Computed values

Fe<sub>3</sub>Ge [Pm-3m]
functional: DFT-PBEsol
cell volume per atom: 11.5 Å^3/atom
experiment: Fe3Ge (P63/mmc): volume 12.21 Å³/atom (diffraction)